{"compound": "CdS", "space_group": "No. 136", "system": "ε_[110] = -3.6%, uniaxial", "method": "r²SCAN", "atomic volume [Å3/atom]": 26.3, "lab value": "unstrained CdS (F-43m): volume 24.81 Å³/atom (diffraction)"}
{"compound": "BaAgAuS2", "space_group": "Cmme", "method": "GGA-PBEsol", "atomic volume [Å3/atom]": 22.2}
{"compound": "In5N2P2As", "space_group": "No. 160", "system": "biaxially strained by +0.8% in the (0001) plane", "method": "r²SCAN", "out-of-plane strain normal to (0001) [%]": -0.495}
{"compound": "Rb2PdTeSe", "space_group": "No. 44", "method": "r2SCAN+D3(BJ)-ATM", "CBM effective mass [mₑ]": 0.54}
{"compound": "IrSbTe", "space_group": "P213", "method": "GGA-PBEsol", "frequency of the lowest Γ-point optical mode (negative values denote imaginary frequencies) [1/cm]": 90.75, "lattice thermal conductivity (κxx + κyy + κzz)/3 at room temperature [W/(m K)]": 19.04, "isotopically pure lattice thermal conductivity κ_pure at room temperature, averaged over x, y and z [W/(m K)]": 19.65}
{"compound": "Fe5NiGa2", "space_group": "I4/mmm", "system": "-3% biaxial strain in the (100) plane, other dimensions held", "method": "CHGNet 0.3.0 (machine-learned potential)", "remark": "without LO-TO splitting", "maximum zone-center phonon frequency (no LO-TO splitting) [1/cm]": 247}
{"compound": "KAlO2", "space_group": "No. 122", "method": "M06-SX", "calculated bandgap [eV]": 6.19}
{"compound": "LaIrGaN", "space_group": "No. 129", "method": "BEEF-vdW", "electronic DOS in a window of about ±0.2 eV centered on the Fermi energy [states/eV per atom]": 0.406}